Calculated properties

We ran DFT (r2SCAN) on a neutral Ti monovacancy in O<sub>6</sub>PbTi<sub>2</sub> (C2/m) and found that its vacancy-induced Δμ<sub>tot</sub> is 0.00 Bohr magnetons.
When AlC<sub>3</sub>La<sub>3</sub> (Pmma) is calculated with r²SCAN+rVV10, the mass density is 5.24 g cm⁻³, the signed distance to the hull of all other phases (positive above) is -9 meV/atom, the atomisation energy per atom is 6.03 eV atom⁻¹ and the Fermi-level density of states is 0.48 per eV per atom.
We ran DFT (r2SCAN) on Ni3Ge (P63/mmc) and found that its magnetization M is 0.00 Bohr magnetons per atom.
In the lab, Bi2MnTe4 (R-3m) shows an ordered moment of 4.04 μB (for Mn, 10 K, neutron powder diffraction). When Bi<sub>2</sub>MnTe<sub>4</sub> (R-3m) is calculated with r²SCAN+rVV10, the largest atomic magnetic moment is 4.47 Bohr magnetons, the volume magnetization μ<sub>0M</sub> is 0.00 T and the lowest energy among non-FM spin configurations, referenced to FM is -2 meV per magnetic atom.